Calculated properties

Calculations on Au2RbCs3As2 [Pm, monoclinic] with r²SCAN+SOC yield a cell volume per atom of 36 Å³ per atom. Calculations on magnesium cyanamide [P63/mmc, hexagonal] ([1-100]–[11-20] shear strain: +0.75%) with DFT (r2SCAN) yield a lowest zone-center optical phonon frequency (negative if imaginary) of 35.54 1/cm, a direction-averaged lattice contribution to the thermal conductivity at room temperature of 22.32 W/mK, a phonon thermal conductivity perpendicular to the c-axis at room temperature of 23.01 W/mK and a lattice thermal conductivity (κ_xx + κ_yy + κ_zz)/3 at room temperature with one isotope per element of 23.03 W/mK. With SCAN, we obtain for GaPtNb [F-43m, cubic] a formation energy from the elements of -0.9 eV/atom. With optB88-vdW, we obtain for HfGaAl2 [I4/mmm] a near-Fermi-level density of states (DOS, window half-width ≈ 0.2 eV) of 0.293 states/eV per atom and an average v_F of 7.233 10⁵ m/s. Calculations on chalcopyrite CuBS2 with HISS yield a calculated band gap of 3.2 eV. Experimentally, it has a band gap of 3.61 eV (powder, UV-Vis diffuse reflectance). With SOGGA, we obtain for W3SnS6Se2 [P3m1] (remark: doubtful: it includes the strain energy of another functional's geometry) a formation energy from the elements of -0.6 eV/atom. With rVV10, we obtain for AlInP2 [I-42d, tetragonal] (+1.5% equibiaxial strain in (001)) a cell volume per atom of 24 Å³ per atom. Calculations on TiMo3S6Te2 [P3m1] with BEEF-vdW yield a near-Fermi-level density of states (DOS, window half-width ≈ 0.4 eV) of 0.197 states/eV per atom. With DFT-PBEsol, we obtain for beta-Y2NCl3 [C2/m, monoclinic] a relative permittivity ε_r (electronic contribution, averaged over directions) of 4.062 and a long-wavelength index of refraction (isotropic average) of 2.015. Calculations on ScBa2O3Cl [P4/nmm, tetragonal] with MACE-MPA-0 (machine-learned potential) yield a C44 of 29.00 GPa, a Poisson's ratio (Hill) of 0.268, a polycrystalline longitudinal sound velocity of 4.716 km/s, a transverse sound velocity v_t of the polycrystalline aggregate of 2.654 km/s and a Θ_D (elastic) of 326.1 K. Calculations on Al2ZnB6 [P6/mmm, hexagonal] (constrained to the MgAl2B6 lattice) with DFT (r2SCAN) yield an intrinsic resistivity at 300 K of 4 uOhm cm. Calculations on InNi2Ti3 [P4/mmm, tetragonal] with DFT-PBEsol yield a cell volume per atom of 15 Å³ per atom. Calculations on FeMoCr2 [R-3m, rhombohedral] with MACE-MPA-0 (machine-learned potential) yield a formation energy from the elements of 0.2 eV/atom. Calculations on Pd2AgCu3 [P4/mmm] with DFT (LDA) yield a near-Fermi-level density of states (DOS, window half-width ≈ 0.2 eV) of 0.236 states/eV per atom. Calculations on BSe [R-3m] with DD-r²SCANH (remark: doubtful: the cell may not be fully relaxed) yield a calculated E_g (direct) of 4.077 eV. With DFT-PBEsol, we obtain for Bi2RbCsS4 [C2, monoclinic] ([100]–[010] shear strain: +2.4%) a lowest zone-center optical phonon frequency (negative if imaginary) of 33.70 1/cm. Calculations on AlGaK2O4 [P2/m, monoclinic] with MACE-MPA-0 (machine-learned potential) yield a cell volume per atom of 12 Å³ per atom. With hybrid DFT (HSE06), we obtain for Al2PSb [Pmc21, orthorhombic] (ε_[001] = -1.2%, uniaxial) a calculated band gap of 1.5 eV. Calculations on Ni2PtPd [P4/mmm, tetragonal] (constrained to the FePtNi2 lattice) with hybrid DFT (HSE06) yield a calculated band gap of 0.0 eV. Calculations on TlMgO6Cl [P312, trigonal] with DFT (r2SCAN) yield a near-Fermi-level density of states (DOS, window half-width ≈ 0.2 eV) of 0.439 states/eV per atom. Calculations on SnPtPd2 [P4/mmm, tetragonal] (ε_biax = -4.5% in the (001) plane, all other strains zero) with DFT (r2SCAN) yield a calculated band gap of 0.0 eV. Calculations on BiAuCa [P63mc, hexagonal] with DFT-PBEsol yield a formation energy from the elements of -0.7 eV/atom. With GAM, we obtain for RbK3S2 [P-4m2] an incompressibility of 18 GPa. With rVV10, we obtain for In2TeSe [Cm, monoclinic] (ε_[010] = +2%, uniaxial) (remark: doubtful: it relaxed to a cell whose proportions differ from the given one's by over 8%) a calculated E_g (direct) of 0.441 eV. With hybrid DFT (HSE06), we obtain for InNi2PdSb [P3m1, trigonal] a lowest zone-center optical phonon frequency (negative if imaginary) of 89.64 1/cm. Calculations on Pd5Ta [Cmmm, orthorhombic] (+2.4% equibiaxial strain in (010)) with hybrid DFT (HSE06) yield a calculated band gap of 0.0 eV. With DFT-PBEsol, we obtain for SnY6GeC2 [Fm-3m, cubic] a near-Fermi-level density of states (DOS, window half-width ≈ 0.4 eV) of 0.410 states/eV per atom, a G_Hill of 66.79 GPa, an E_VRH of 160.1 GPa, a highest Gamma-point phonon wavenumber of the calculated cell of 500.3 1/cm, an excess enthalpy over a mechanical mixture of Pm-3m Y3SnC and Pm-3m Y3GeC of 3.486 meV/atom and a Poisson's ratio (Hill) of 0.199. With PBEsol0, we obtain for SnCd3Te4 [I-42m, tetragonal] a cell volume per atom of 37 Å³ per atom. Calculations on L11 PtCu [R-3m] with DFT-PBEsol yield a near-Fermi-level density of states (DOS, window half-width ≈ 0.2 eV) of 0.429 states/eV per atom and an average v_F of 7.348 10⁵ m/s. With B1WC, we obtain for ZnCd2SeTe2 [I-4m2, tetragonal] ([001]–[100] shear strain: +1.2%) (remark: doubtful: the k-mesh, or the interpolation on it, may be too coarse) a calculated band gap of 1.4 eV. With DFT (LDA), we obtain for MoZr5 [C2/m, monoclinic] (+2.4% equibiaxial strain in (001)) a near-Fermi-level density of states (DOS, window half-width ≈ 0.2 eV) of 1.418 states/eV per atom. Calculations on Ag3Sb [Pmmn, orthorhombic] (+2.25% equibiaxial strain in (010)) with DFT (LDA) yield a near-Fermi-level density of states (DOS, window half-width ≈ 0.2 eV) of 0.245 states/eV per atom.